* scheelite-type HfSiO₄ (I4₁/a), +2.4% equibiaxial strain in (110): DFT (r2SCAN) (remark: without LO-TO splitting) highest optical phonon frequency at Γ 887 cm⁻¹ [observed: unstrained HfSiO4 (I41/amd): highest zone-centre phonon = 1018 cm⁻¹ (Raman spectroscopy)]
* Cu2CdSnSSe3 (Cm), +3% uniaxial strain along [010]: MACE-MPA-0 (machine-learned potential) (remark: without LO-TO splitting) highest optical phonon frequency at Γ 283 cm⁻¹
* CCl₄ (I-42m): HSE06+D3 (remark: without LO-TO splitting) highest optical phonon frequency at Γ 769 cm⁻¹
* IrNiIn4 (P4/mmm): DFT (r2SCAN) (remark: without LO-TO splitting) highest optical phonon frequency at Γ 180 cm⁻¹